When orthorhombic sodium octahydrotriborate in Pmmn, no. 59 is calculated with r2SCAN+rVV10, the cell volume per atom is 8.4 Å3/atom. Experiment gives NaB3H8 (Pmn21) a volume of 8.70 Å³/atom (173 K, diffraction).
When tetragonal germanium disulfide in I-42d, no. 122 is calculated with PBEsol, the cell volume per atom is 23.5 Å3/atom. When it is measured, the volume is 22.88 Å³/atom (diffraction).